MoSiC2 (space group P3m1, No. 156), +1.5% [0001] uniaxial strain by GGA-PBEsol → calculated band gap 0.0 eV
gallium tantalate (GaTaO4) (space group Cmc21, No. 36), under an applied pressure of 5 GPa by GGA-PBEsol → volume 12 Å3/atom
calcium sulphate (CaSO4) (space group F-43m, No. 216) by GGA-PBEsol (remark: without LO-TO splitting) → highest optical phonon frequency at Γ 1081 cm⁻¹; vs experiment: CaSO4 (Cmcm): highest zone-centre phonon = 1160 cm⁻¹ (Raman)
rock-salt BaO (space group Fm-3m), at 1 GPa by GGA-PBEsol (remark: without LO-TO splitting) → highest optical phonon frequency at Γ 103 cm⁻¹; vs experiment: BaO (Fm-3m) at ambient pressure: highest zone-centre phonon = 146 cm⁻¹ (infrared TO mode)
Mg3CdGe4O8 (space group Pm) by GGA-PBE → electron effective mass m* 0.72 m₀
In2SiGeO7 (space group Cm), -0.8% uniaxial strain along [001] by GGA-PBEsol → volume 12 Å3/atom
ordered Sn0.25Si0.25Ge0.5O2 (space group P-1, No. 2), biaxial ε∥ = +0.5%, (001) plane by r2SCAN meta-GGA → volume 10 Å3/atom
ordered Hg0.5Zn0.5S (space group P3m1, No. 156), biaxial ε∥ = -0.5%, (10-10) plane by PET-OMAD-S+D3(BJ) (machine-learned potential) → lowest ω_opt(Γ) (< 0 if imaginary) 34.40 cm⁻¹
In4Te5O (space group Cm, No. 8) by GGA-PBEsol → lowest ω_opt(Γ) (< 0 if imaginary) 15.17 cm⁻¹
Ga4AsN3 (space group P-43m, No. 215) by PET-OMAD-S (machine-learned potential) → volume 14 Å3/atom
CaAgAs (space group P63/mmc), +1% uniaxial strain along [11-20] by r2SCAN meta-GGA → energy relative to the unstrained structure 0.709 meV per atom, uniaxial stress (+ tensile, − compressive) 1.008 GPa
coesite (silicon dioxide) (space group C2/c, No. 15), biaxial ε∥ = -1.5%, (001) plane by MACE-MPA-0 (machine-learned potential) → lowest ω_opt(Γ) (< 0 if imaginary) 79.83 cm⁻¹
Hf2CN (space group P4/mmm, No. 123), biaxial ε∥ = -1.6%, (001) plane by GGA-PBE → D(E) averaged from about 0.2 eV below to about 0.2 eV above EF 0.220 states/eV per atom, ⟨vF⟩ 8.998 10⁵ m/s, average in-plane stress (σxx + σyy)/2 (tensile > 0) -10.96 GPa
Mn3Fe3GaSi (space group R3m, No. 160), +0.5% [0001] uniaxial strain by GGA-PBE (remark: doubtful) → mean ε_trans -0.085 %
HfTi2NbSi8 (space group Pm, No. 6) by WC → D(E) averaged from about 0.4 eV below to about 0.4 eV above EF 0.374 states/eV per atom
ordered In0.5Ga1.5O3 (space group Cm, No. 8) by r2SCAN meta-GGA (remark: doubtful: it includes the strain energy of another functional's geometry) → enthalpy of formation -1.9 eV atom⁻¹